First-principles data

Formula  Symmetry  System  Theory  Remark  Result  experimental value
WMoS4  P-6m2  I substituting for S (next to 3 W), 1 in 16  PBE+D3(BJ)  -  lattice constant a 3.162 Å; lattice constant c 12.36 Å; mean distance from the doped site to its 3 nearest neighbours 2.782 Å; change in volume per atom 2.841 %  -
Ti3Co4Al5  Pm  neutral Al vacancy (site 2 of 5), 24-atom cell, from the pure elements  AM05  doubtful: it includes the strain energy of another functional's geometry  defect formation energy 2.08 eV  -
YB2C2  P4/mbm  -  DFT (PBEsol)  -  lattice constant a 5.327 Å; lattice constant c 3.494 Å  a = 5.351, c = 3.561 Å (powder X-ray diffraction)
(110) B2 GdCd surface  -  5.3 Å film  r2SCAN meta-GGA  -  largest spin moment on one atom 7.403 μB  -
RhPt  R-3m  (10-10) surface, 4.7 Å film  DFT (PBEsol)  -  work function 5.40 eV  -
(11-20) InGa4P3As2 surface  R3m  7.9 Å film  DFT (PBEsol)  -  surface energy 0.70 J/m2  -
Ga3Al2N2P3  Cm  neutral gallium-on-aluminum antisite (GaAl) (next to 1 N), 30-atom cell, from the pure elements  DFT (PBE)  -  defect formation energy 0.81 eV  -
Al2SeS  -  nanosheet  DFT (PBEsol)  -  ionization energy 6.04 eV  -
KMo3Se3  P6_3/m  substitutional sulfur impurity at the selenium site (SSe), 1 in 12  PET-OMAD-S (machine-learned potential)  -  substitution energy -0.31 eV  -
ZnSiN2 (zinc silicon nitride)  R-3m  (11-20) surface plane, 7.1 Å film  revPBE+D3(BJ)  doubtful: the cell's symmetry or starting geometry may have kept it from a lower structure  ionization energy 4.18 eV  -
Sn2SiGeO8  Immm  -  rVV10  -  energy of formation -1.91 eV/atom  -
TiTaSi4  F222  neutral silicon-on-tantalum antisite (SiTa), 48-atom cell  r2SCAN meta-GGA  -  mean outward shift of the defect site's first shell of neighbours 0.007 Å; largest shift of a host atom 0.080 Å  -
WMoTe4  Pm  -  rVV10  -  lattice constant a 6.391 Å; lattice constant b 3.557 Å; lattice constant c 14.22 Å  -
(001) bcc tantalum surface  -  10.0 Å film  r2SCAN meta-GGA  doubtful: it includes the strain energy of another functional's geometry  surface energy 2.64 J/m2  Ta (Im-3m): mean surface energy 2.5 J/m² (solid at melting point)
NbW2ZrSi4  Pm  -  DFT (PBEsol)  -  density of states within about 0.4 eV of the Fermi level 0.534 states/eV per atom  -
SiGeS4O12  P-1  -  r2SCAN meta-GGA  -  mean distance from Si to its 6 nearest neighbours 1.781 Å  -
zinc-blende copper(I) iodide  -  -  DFT (PBEsol)  -  shear modulus (Hill average) 16.54 GPa; Young's modulus (Hill average) 44.64 GPa; elastic constant C11 62.03 GPa; elastic constant C12 43.00 GPa; elastic constant C44 23.96 GPa  C11 45.1 GPa (sphalerite), C12 30.7 GPa (sphalerite), C44 18.2 GPa (sphalerite)
Ti5Ge3  P6_3/mcm  neutral germanium monovacancy (VGe), 32-atom cell  DFT (PBEsol)  -  mean outward shift of the defect site's first shell of neighbours -0.020 Å; largest shift of a host atom 0.166 Å  -
CoCrS2Br2  -  neutral bromine-on-sulfur antisite (BrS) (site 2 of 2) in a sheet, 36-atom cell  DFT (PBEsol)  -  height between the outermost atoms 5.549 Å; mean outward shift of the defect site's first shell of neighbours 0.085 Å; largest shift of a host atom 0.201 Å  -
BaSrTi2O6 (BST50)  P4mm  substitutional zirconium impurity at the titanium site (ZrTi) (6-fold site), 1 in 6  DFT (PBE)  -  lattice constant a 4.000 Å; lattice constant c 8.183 Å; mean distance from the doped site to its 6 nearest neighbours 2.090 Å; change in volume per atom 2.249 %  -
In2Al3As4Sb  Cm  neutral Al-on-As antisite (site 3 of 4), 30-atom cell, from the pure elements  DFT (PBE)  -  defect formation energy 2.41 eV  -
In3GaSe2S2  R3m  neutral sulfur monovacancy (VS) (site 2 of 2), 32-atom cell, from the pure elements  SevenNet-l3i5+D3(BJ) (machine-learned potential)  -  defect formation energy 2.00 eV  -
(10-10) wurtzite SiGe surface  P6_3mc  13.5 Å film, hydrogen-capped  r2SCAN meta-GGA  -  distance between the film's outermost nuclei other than H 11.19 Å; shortest distance between two atoms other than H 2.386 Å  -
(110) cubic cadmium telluride surface  F-43m  13.9 Å film  DFT (PBEsol)  -  electron affinity 4.02 eV  CdTe (F-43m): electron affinity 4.28 eV (p-type)
In2AlGaO6  R3  -  DFT (PBEsol)  -  hole mass (harmonic mean over directions) 1.665 m_e; shear modulus (Hill average) 86.71 GPa; Young's modulus (Hill average) 223.9 GPa; elastic constant C11 348.1 GPa; elastic constant C12 157.2 GPa; elastic constant C13 99.29 GPa  -
ZrSiTe (zirconium silicon telluride)  P4/nmm  (100) surface plane, 20.4 Å film  r2SCAN meta-GGA  -  work function 4.34 eV  -
(110) Fe5PtNi4 surface  Pmmm  6.3 Å film  EAM (force field)  -  surface energy 1.77 J/m2  -
(100) Cd2ZnTe3 surface  Imm2  8.9 Å film  r2SCAN meta-GGA  -  theoretical smallest direct gap 1.972 eV  -
(100) rutile vanadium dioxide surface  P4_2/mnm  9.1 Å film  DFT (PBEsol)  -  mean distance to the nearest neighbour 1.831 Å; distance between the film's outermost nuclei 8.784 Å; shortest distance between two atoms 1.746 Å  -
Zn2STe  P3m1  (11-20) surface, 4.0 Å film  HSE06 hybrid DFT  -  electron affinity 2.55 eV  -
MgZn2Te3  P3m1  -  r2SCAN meta-GGA  -  lattice constant a 4.392 Å; lattice constant c 21.71 Å  -
GeBiSbS4  R3m  nanosheet, 2 layers  rev-vdW-DF2  doubtful  ionization energy 5.79 eV  -